Calculated properties

[vdW-DF-cx] MnPt8 (I4/mmm), shear strain of +4.5% between the [100] and [001] directions: calculated band gap = 0.00 eV
[HSE06] V2GaC (P63/mmc), +3.6% uniaxial strain along [11-20]: calculated band gap = 0.00 eV
[HISS] Hf2ZrVN4 (P4mm), using the Hf2ZrTiN4 cell parameters: calculated band gap = 0.00 eV
[PBEsol0+SOC] K2AgIrH6 (P-3m1): calculated band gap = 4.44 eV
[HSE03] RhCuAl6 (Fm-3m): calculated band gap = 0.00 eV
[r2SCAN] Cu3NbSe3Te (R3m): calculated band gap = 1.35 eV
[vdW-DF-cx] Sc2TiRuAl2 (I4mm): calculated band gap = 0.00 eV
[PBEsol] Sr2Al4Te5Se3 (P1): calculated band gap = 1.79 eV
[HSE06] Na2ScO6I (R-3): calculated band gap = 4.42 eV
[HSE06] ferruccite (sodium fluoroborate), pressure: 1.5 GPa: calculated band gap = 10.53 eV
[HSE06] magnesite (MgCO3) (R-3c), -4.5% uniaxial strain along [1-100]: calculated band gap = 7.01 eV
[PBEsol+DMFT] Co4Ni (I4/m): calculated band gap = 0.00 eV
[r2SCAN] MgZn2O3 (P3m1), +4.5% biaxial strain in the (0001) plane: calculated band gap = 1.63 eV [experimental value: MgZn2O3 (alloy, P63mc): band gap 3.99 eV (film, optical transmission)]
[HSEsol+SOC] La3In2 (Immm), (010)-plane biaxial strain: -1.2%: calculated band gap = 0.00 eV
[PBEsol] Ba2CrO4 (I4/mmm): calculated band gap = 0.00 eV
[HSE06] BaYBS4 (C2/m): calculated band gap = 2.55 eV